DFT results

As measured, OsTe2 (Pa-3) has a volume of 21.81 Å³/atom (diffraction). With rVV10, we obtain for OsTe2 [Pa-3] a V/N of 23.5 Å³/atom.

As measured, LuB2 (P6/mmm) has a = 3.246, c = 3.704 Å (hexagonal). With SCAN, we obtain for AlB2-type LuB2 [P6/mmm] an a of 3.219 Å and a c of 3.692 Å.

As measured, Ca2Fe2O5 (Pnma) has a formation enthalpy of -511.3 kcal/mol (298 K). Calculations on Ca2Fe2O5 [Pnma] with revPBE yield a formation enthalpy of -1.95 eV per atom.

Experimentally, FeNi3 (Pm-3m) has a volume of 11.14 Å³/atom (diffraction). With revPBE+D3, we obtain for awaruite (FeNi3) a V/N of 10.7 Å³/atom.

Calculations on Pd(IO3)2 [Pbca] (on the r2SCAN+rVV10 structure) with HISS yield a theoretical minimum direct band gap of 4.04 eV.

In the lab, CrCl2 (Pnnm) shows a volume of 22.88 Å³/atom (diffraction). With MACE-MPA-0 (a learned potential that was trained on PBE), at its own relaxed structure and not DFT's, we obtain for CrCl2 [Pnnm] a V/N of 26.3 Å³/atom.

In the lab, MgAg (Pm-3m) shows a = 3.287 Å (CsCl type (B2)). With vdW-DF2, we obtain for B2 MgAg [Pm-3m] an a of 3.407 Å.

Measurements on GeTe (R3m) find a formation enthalpy of -33.5 kJ/mol, or -0.174 eV/atom. With HSEsol, we obtain for alpha-GeTe a formation enthalpy of -0.06 eV per atom.